First-principles data

| Crystal | Symmetry | System | Functional | Remark | Result | experimental value |
|---|---|---|---|---|---|---|
| 15R-silicon carbide | - | (0001) in-plane biaxial strain of -0.5% | AM05 | - | calculated smallest direct gap 3.139 eV | unstrained SiC (cubic, F-43m): smallest direct gap = 6.0 eV (300 K) |
| selenium | P3121 | [11-20] axis strained uniaxially by -1% | PET-OMAD-S+D3(BJ) (machine-learned potential) | - | strain-induced change in total energy 0.173 meV/atom; longitudinal stress in uniaxial tension (+) or compression (−) -0.486 GPa | - |
| InScYN3 | P3m1 | - | PET-OMat-S (machine-learned potential) | - | arithmetic mean of the Voigt and Reuss shear moduli 91.88 GPa; Hill Young's modulus EH 231.8 GPa; elastic stiffness coefficient c11 316.1 GPa; elastic stiffness coefficient c12 99.19 GPa; elastic stiffness coefficient c13 80.98 GPa; elastic stiffness coefficient c33 306.1 GPa | - |
| rutile TiO2 | P42/mnm | - | PBE | doubtful | electron effective mass m* 0.87 mₑ | TiO2 (anatase, I41/amd): electron mass = 1 m_e (single crystal) |
| ScAlN2 | P4/mmm | +4.5% shear strain between [100] and [001] | LDA | - | mh* (harmonic average over directions) 0.309 mₑ | - |
| AlCo4Ge | P-6m2 | - | r2SCAN | - | DOS near EF (about ±0.2 eV) 0.885 states/eV per atom; spin polarization near EF -66.48 %; highest spin moment of any atom 1.813 μB | - |
| cobalt | Fd-3m | - | PBE | - | DOS near EF (about ±0.2 eV) 1.138 states/eV per atom; spin polarization near EF -67.92 %; highest spin moment of any atom 1.731 μB | Co (phase not stated): ordered moment = 1.71 μB (for Co, spin moment, 3d plus 4s, neutron diffraction) |
| HfC | P63/mmc | - | LDA | doubtful: it includes the strain energy of another functional's geometry | E_f -0.71 eV per atom | HfC (cubic, Fm-3m): formation enthalpy = -218.8 kJ/mol, or -1.134 eV/atom (298 K) |
| MoGeHf | I4mm | - | MACE-MPA-0 (machine-learned potential) | - | arithmetic mean of the Voigt and Reuss shear moduli 69.13 GPa; Hill Young's modulus EH 183.3 GPa; elastic stiffness coefficient c11 262.9 GPa; elastic stiffness coefficient c12 149.6 GPa; elastic stiffness coefficient c13 136.9 GPa; elastic stiffness coefficient c33 218.0 GPa | - |
| Ba2TiSnO6 | P4/mmm | - | PBE0 | - | calculated electronic band gap 3.98 eV | - |
| Al2Sc3N5 | Immm | - | MACE-MPA-0 (machine-learned potential) | - | E_f -1.60 eV per atom | - |
| dinickel germanide | P63/mmc | - | PBEsol | - | volume 11.4 Å3/atom | - |
| NaCsCl2 | Cmcm | - | PET-OMAD-S (machine-learned potential) | - | volume 29.9 Å3/atom | - |
| Cd2OS | P3m1 | (0001) in-plane biaxial strain of +1.2% | PBEsol | - | a 3.877 Å; cell length c 6.229 Å; crystallographic density Dx 5.589 g/cm^3; mean distance to the closest neighbouring atom 2.277 Å; minimum first-shell distance around Cd 2.177 Å; maximum first-shell bond length around cadmium 2.518 Å | - |
| CdPb5Te6 | C2/m | - | GFN1-xTB (tight binding) | without LO-TO splitting | highest Γ-point phonon frequency 162 cm⁻¹ | - |
| Ru2NbTa | I4/mmm | external pressure of 10 GPa | LAK | - | volume 15.9 Å3/atom | - |
| GaNiKF6 | Imma | - | PBE+U | - | highest spin moment of any atom 1.840 μB | - |
| Ba2N | R-3m | at 0.5 GPa | PET-OMAD-S (machine-learned potential) | - | volume 31.7 Å3/atom | Ba2N (R-3m) at ambient pressure: volume = 35.03 Å³/atom (293 K, diffraction) |
| rhombohedral AlBiO3 | R3c | +2.4% strain along [0001], no Poisson relaxation | PW91 | - | mh* (harmonic average over directions) 2.083 mₑ | - |
| AlCNi3 | Pm-3m | - | PBEsol | without LO-TO splitting | highest Γ-point phonon frequency 671 cm⁻¹ | - |
| beta-mercurous molybdate | - | [001] axis strained uniaxially by +0.8% | r2SCAN+D3(BJ) | doubtful | electron effective mass m* 1.06 mₑ | - |
| Ga2InP2Sb | I-4m2 | - | HSE06 | - | calculated smallest direct gap 0.939 eV | - |
| GaInS3 | C2/m | - | r2SCAN | - | volume 21.8 Å3/atom | - |
| β-titanium | - | - | PBE | - | crystallographic density Dx 4.607 g/cm^3; mean distance to the closest neighbouring atom 2.819 Å; a 3.256 Å; smallest separation between any titanium atom and another atom 2.819 Å | density = 4.32 g/cm³ (β, bcc, high-temperature phase, actual measurement temperature unclear), a = 3.307 Å (β (bcc), above 900 °C) |
| cadmium chloride | R-3m | - | PBE+D3(BJ) | - | lowest zone-center optical phonon frequency (negative if imaginary) 126.6 cm⁻¹; average ε∞ 3.470; long-wavelength refractive index n∞ averaged over polarisation directions 1.863; linear birefringence (e-ray index minus o-ray index) -0.164 | refractive index = 1.85 (at 589 nm, middle principal value) |
| HfSc2SiO7 | Cm | - | MACE-MPA-0+D3(BJ) (machine-learned potential) | - | arithmetic mean of the Voigt and Reuss shear moduli 42.92 GPa; Hill Young's modulus EH 115.2 GPa; Poisson's ratio (Voigt–Reuss–Hill average) 0.341; polycrystalline longitudinal elastic wave velocity vl 6.150 km/s; shear sound speed (polycrystalline) 3.018 km/s; θD from elastic constants 428.2 K | - |
| wurtzite boron nitride | - | - | PBEsol | - | elastic stiffness coefficient c33 1046 GPa; elastic stiffness coefficient c44 333.1 GPa; Poisson's ratio (Voigt–Reuss–Hill average) 0.123; Vickers hardness (empirical model) 58.77 GPa; polycrystalline longitudinal elastic wave velocity vl 16.07 km/s; shear sound speed (polycrystalline) 10.54 km/s | Knoop hardness = 3400 kgf/mm² (wurtzite), longitudinal speed of sound = 16000 m/s (wurtzite, orientational average, inelastic X-ray scattering), transverse speed of sound = 11450 m/s (wurtzite, orientational average, inelastic X-ray scattering); BN (cubic, F-43m): Poisson's ratio = 0.15 |
| NiLaO3 | R-3c | - | r2SCAN | doubtful | volume 11.3 Å3/atom | volume = 11.30 Å³/atom (diffraction) |
| PtSSe | - | sheet | GFN1-xTB (tight binding) | without LO-TO splitting | highest Γ-point phonon frequency 298 cm⁻¹ | - |
| SnSiO4 | C2 | - | PBEsol0 | - | calculated smallest direct gap 5.361 eV | - |
| Cd2SeTe | Amm2 | - | LDA | - | calculated electronic band gap 0.00 eV | - |
| TaBiY2O7 | Imma | - | HSE06 | - | calculated electronic band gap 3.16 eV | - |